Task: estimate the PBEsol result for Ba2NiAuAs2 in P-6m2 (remark: doubtful).
Answer: Drude plasma energy (along c) 0.314 eV

Q: What does AM05 give for Ta2Nb3Mn in R-3m?
A: The density of states within about 0.2 eV of the Fermi level is 0.543 states/eV per atom.

Q: What does LDA give for K2YO6I in Fm-3m?
A: The shear modulus (Hill average) is 80.23 GPa, the Young's modulus (Hill average) is 199.8 GPa, the elastic constant C11 is 294.9 GPa, the elastic constant C12 is 48.45 GPa and the elastic constant C44 is 59.80 GPa.

Q: What does optB88-vdW give for Ta3TiW4 in P4/mmm?
A: The calculated band gap is 0.00 eV.

Task: estimate the r2SCAN result for PNO in Cc.
Answer: volume 12.5 Å³ per atom

Task: estimate the r2SCAN result for YInCO in P63mc.
Answer: lowest optical phonon at the zone centre (negative if imaginary) 59.01 cm⁻¹, mean electronic relative permittivity 7.502 and long-wavelength refractive index (mean over directions) 2.739

Q: What does HSE06 give for SrSe2 in C2/c?
A: The mean distance from the Se site to its first shell of neighbours is 2.413 Å.

Q: What does r2SCAN give for ScLu3Zr2 in P-62m?
A: The volume is 26.1 Å³ per atom.

Q: What does PET-MAD-S 1.6 (machine-learned potential) give for Sc3In4Si2 in P-62m?
A: The lowest optical phonon at the zone centre (negative if imaginary) is 54.64 cm⁻¹.

Q: What does LDA give for ZnGa2SnAs4 in I-42m (remark: doubtful: it includes the strain energy of another functional's geometry)?
A: The energy of formation is -0.21 eV per atom.

Q: What does HSE06 give for ordered Mg0.75Hg0.25S0.5Se0.5 in R3m?
A: The calculated smallest direct gap is 2.119 eV.

Q: What does r2SCAN give for Si3CGe2 in I-4m2 (remark: without LO-TO splitting)?
A: The top optical phonon is 588 cm⁻¹.

Q: What does HSE06 give for InGa5P4As2 in P1?
A: The calculated smallest direct gap is 1.815 eV and the hole mass (harmonic mean over directions) is 0.192 m_e.

Q: What does optPBE-vdW give for W3TiV2C6 in P3m1?
A: The volume is 10.1 Å³ per atom.

Task: estimate the HISS+SOC result for ordered KLiCdSe1.5S0.5 in C2 (using the Rb2Li2Cd2Se3S cell parameters).
Answer: calculated band gap 2.76 eV

Task: estimate the SG4 result for YAuNi in Imma (using the YPtNi cell parameters).
Answer: calculated band gap 0.00 eV

Task: estimate the r2SCAN result for In2GeSTe2 in Fmm2.
Answer: density of states within about 0.4 eV of the Fermi level 0.385 states/eV per atom

When Bi2Pd (I4/mmm) is measured, the volume is 24.46 Å³/atom (diffraction).
Task: estimate the r2SCAN-L result for beta-Bi2Pd.
Answer: volume 25.5 Å³ per atom

Task: estimate the PBEsol result for MgMnAl in Pmmm.
Answer: net moment 0.76 μB per atom

Experimentally, unstrained AgInO2 (R-3m) has an optical gap of 1.9 eV (optical onset).
Task: estimate the HSE06 result for delafossite AgInO2 in R-3m (uniaxial strain ε = +2% along [11-20]).
Answer: calculated band gap 1.63 eV

Task: estimate the r2SCAN result for Zr8LiPdAg2 in I4/mmm.
Answer: volume 20.8 Å³ per atom

Q: What does HISS+SOC give for Hg4SeTe3 in I-42m (remark: doubtful: the gap is so narrow that the bands may be crossed or inverted)?
A: The calculated smallest direct gap is 0.025 eV.

Q: What does BEEF-vdW give for LiO2Cl in Cmcm (remark: without LO-TO splitting)?
A: The top optical phonon is 794 cm⁻¹.

Task: estimate the GAM result for BaCu2Se2 in P-3m1.
Answer: lowest optical phonon at the zone centre (negative if imaginary) -29.93 cm⁻¹